Simulation summary

r²SCAN gives LaFeAsO (P4/nmm) a density of 6.48 g/cm^3, a decomposition energy ΔEd (compound minus competing phases) of -93 meV atom⁻¹ and a cohesive energy (E_coh) of 5.59 eV atom⁻¹. r²SCAN predicts that orthorhombic YMnFeO4 (No. 74) has a highest magnetic moment on any atom of 3.88 Bohr magnetons, a magnetic polarization J of 0.00 T and a min(E_non-FM) − EFM of -196 meV per magnetic atom. r²SCAN predicts that orthorhombic TiSnSb (No. 70) has a compression modulus of 91 GPa. r²SCAN predicts that NaPbSb (P63mc) has a volume per atom of 33 Å³ per atom. HSE gives monoclinic Ra2AcBiO6 (No. 12) a calculated lowest direct bandgap of 3.81 eV. GGA-PBEsol gives Y3Pd2 (R-3) a volume per atom of 24 Å³ per atom. r2SCAN+rVV10 gives orthorhombic ordered SrMnSb0.5As1.5 (No. 44) a highest magnetic moment on any atom of 3.92 Bohr magnetons, a magnetic polarization J of 0.00 T and a min(E_non-FM) − EFM of -451 meV per magnetic atom. r²SCAN gives LaMgCo4 (P63mc) a density of 7.11 g/cm^3, a cohesive energy (E_coh) of 4.00 eV atom⁻¹ and a density of states at the Fermi energy of 0.762 per eV per atom. In the lab, LuFe2O4 (R-3m) shows a volume of 12.34 Å³/atom (diffraction). r2SCAN+U+rVV10 predicts that LuFe2O4 (R-3m) has a volume per atom of 12 Å³ per atom. r2SCAN+rVV10 predicts that CsSnI2Br perovskite (No. 123) has a net magnetic moment μ of 0.0 μ_B/atom. r²SCAN gives Sc3MgCo2 (P4/mmm) a formation energy from the elements of -0.3 eV atom⁻¹. Experiment gives CoO2 (Cm) a volume of 10.12 Å³/atom (diffraction). a learned potential, on a structure that the potential relaxed and DFT didn't gives CoO2 (P-3m1) a volume after relaxation with a machine-learning interatomic potential instead of DFT of 9.63 Å³ per atom, an E_f (MLIP energy and geometry, not DFT-relaxed) of -0.924 eV atom⁻¹ and a ML-potential decomposition energy (negative if stable, structure relaxed by the potential and not by DFT) of 189 meV atom⁻¹. r²SCAN predicts that orthorhombic TiMn2Fe4Al4Si2 (No. 71) has a volume per atom of 13 Å³ per atom. HSE gives orthorhombic sodium bismuth fluoride (No. 59) a net magnetic moment μ of 0.0 μ_B/atom. HSEsol predicts that orthorhombic CuSiB6 (No. 61) has a calculated bandgap energy of 1.8 eV. HSEsol predicts that trigonal SrMg2As2 (No. 164) has a calculated bandgap energy of 1.9 eV. r²SCAN gives tetragonal FeGaAs2 (No. 122) a density of 5.17 g/cm^3 and a cohesive energy (E_coh) of 3.42 eV atom⁻¹. r2SCAN+rVV10 gives tetragonal Pb2ThTe4 (No. 122) (NSP calculation) a formation energy from the elements of -0.8 eV atom⁻¹. HSE gives cubic Rb2LiInBr6 (No. 225) a calculated lowest direct bandgap of 2.86 eV. r²SCAN gives NiTiS2 (P-3m1) a net magnetic moment μ of 0.0 μ_B/atom. r²SCAN predicts that orthorhombic Na10Hg2O7 (No. 42) has a volume per atom of 16 Å³ per atom. r²SCAN gives TiMoNi2B2 (P21/m) a net magnetic moment μ of 0.0 μ_B/atom. In experiments on InBr (Cmcm), the volume is 32.67 Å³/atom (diffraction). r2SCAN+rVV10 gives trigonal indium(I) bromide (No. 164) a volume per atom of 33 Å³ per atom. GGA-PBEsol predicts that tetragonal LaPd2P2 (No. 139) has a net magnetic moment μ of 0.0 μ_B/atom.